Simulation summary

Fe₄DyB₄ (space group P4₂/n, No. 86) was studied in PBE (remark: 4f levels left out), where its calculated gap between occupied and unoccupied bands at the sampled k-points (may overestimate the band gap, reported as 0 below 0.1 eV) equals 0.00 eV.
Within PBEsol, breithauptite (NiSb) (space group P63/mmc) (+1% biaxial strain in the (0001) plane) (remark: without LO-TO splitting) is found to have a highest Γ-point phonon frequency of 269 1/cm.
Within r2SCAN, HfTiIr2Si4 (space group Pm) (at 3 GPa) is found to have a mean atomic volume of 14 Å³ per atom.
Hf₂SrBaO₆ (space group P4/mmm, No. 123) was studied in PW91 (remark: doubtful), where its reciprocal of the direction-averaged inverse hole effective mass equals 1.244 m₀.
Within r2SCAN+rVV10, MoFe₂ (space group P6₃/mmc, No. 194) is found to have a near-Fermi-level density of states (DOS, window half-width ≈ 0.4 eV) of 1.031 states/eV per atom and a maximum spin magnetic moment on a single atom of 2.422 μ_B.
AlNa₃P₂ (space group C2/c, No. 15) (-4.5% biaxial strain parallel to (001), zero out-of-plane strain) was studied in GLLB-SC, where its calculated Eg (direct) equals 3.747 eV.
Within LDA, Sn₃SSe₂ (space group P3̄m1, No. 164) is found to have a mean atomic volume of 25 Å³ per atom.
Cd₂Sb₂Te₅ (space group P3̄m1, No. 164) (ε_[112̄0] = +2.25%, uniaxial) was studied in PBE+D3(BJ), where its mean atomic volume equals 30 Å³ per atom.
TiO2 (space group Pnma) was studied in r2SCAN0, where its calculated Eg (direct) equals 5.786 eV. When TiO2 (anatase, I41/amd) is measured, the smallest direct gap is 3.5 eV.
NiAs-type BiPt was studied in PBEsol, where its near-Fermi-level density of states (DOS, window half-width ≈ 0.2 eV) equals 0.466 states/eV per atom and its mean Fermi velocity ⟨vF⟩ equals 9.143 10⁵ m/s.
NiAs-type MoN ((112̄0) plane strained biaxially by -0.75%) was studied in PBE, where its mean atomic volume equals 10 Å³ per atom. Experimentally, unstrained MoN (P63mc) has a volume of 10.01 Å³/atom (diffraction).
moissanite-6H (SiC) ((112̄0) plane strained biaxially by -2.4%) was studied in r2SCAN+D4, where its reciprocal of the direction-averaged inverse hole effective mass equals 0.563 m₀. In experiments on SiC (6H, P63mc), the hole mass is 1 m_e (p-type, Hall measurements).
Al₃PAs₂ (space group P3m1, No. 156) ((0001) plane strained biaxially by +1.5%) was studied in PBEsol (remark: without LO-TO splitting), where its highest Γ-point phonon frequency equals 421 1/cm.
Within SCAN, HfO2 (space group P42/nmc) (-0.5% biaxial strain in the (001) plane) is found to have a mean atomic volume of 11 Å³ per atom. Experiment gives unstrained HfO2 (P21/c) a volume of 11.53 Å³/atom (diffraction).
ordered Na₀.₂₅Li₀.₇₅H (space group Pmmm, No. 47) was studied in mBJ, where its electron effective mass m* equals 0.54 m₀.
HgCd₂Mg₂Se₅ (space group R3m, No. 160) (in the unit cell of Mg₂Cd₂HgS₅) was studied in PBE+D3(BJ), where its electron effective mass m* equals 0.09 m₀.
Within PBEsol, B2 GaRu is found to have a near-Fermi-level density of states (DOS, window half-width ≈ 0.2 eV) of 0.893 states/eV per atom and a mean Fermi velocity ⟨vF⟩ of 4.823 10⁵ m/s.
AlBN₂ (space group Cm, No. 8) ((100) plane strained biaxially by -0.8%) was studied in PET-MAD-S 1.6 (machine-learned potential), where its E(ε) − E(0) equals 2.253 meV atom⁻¹ and its avg. in-plane stress (+ = tension) equals -5.108 GPa.
NbBiBa₂O₆ (space group P4/mmm, No. 123) was studied in r2SCAN, where its near-Fermi-level density of states (DOS, window half-width ≈ 0.2 eV) equals 0.107 states/eV per atom.
Within LDA, AlIn₄P₄As (space group Imm2, No. 44) is found to have a mean atomic volume of 24 Å³ per atom.
Within PET-OMAD-S (machine-learned potential), GeSe (space group P6₃/mmc, No. 194) (remark: doubtful: it includes the strain energy of another functional's geometry) is found to have an energy relative to the rock-salt phase of 64.66 meV atom⁻¹.
Hg₃SSe₂ (space group I4̄m2, No. 119) was studied in SevenNet-0 (machine-learned potential), where its elastic stiffness c44 equals 13.46 GPa, its VRH Poisson's ratio equals 0.394, its longitudinal wave speed cL in a polycrystal equals 2.768 km s⁻¹, its transverse sound velocity vt of the polycrystalline aggregate equals 1.158 km s⁻¹ and its elastic-constant Debye temperature TD equals 126.2 K.
Within PBEsol, SnGe₄SeTe₄ (space group Cm, No. 8) ((010) plane strained biaxially by -2%) is found to have an E(ε) − E(0) of 6.998 meV atom⁻¹ and an avg. in-plane stress (+ = tension) of -2.206 GPa.
Within PBEsol, cubic CsSnCl3 (space group Pm-3m) is found to have a VRH Poisson's ratio of 0.324, a longitudinal wave speed cL in a polycrystal of 3.373 km s⁻¹, a transverse sound velocity vt of the polycrystalline aggregate of 1.723 km s⁻¹ and an elastic-constant Debye temperature TD of 177.8 K.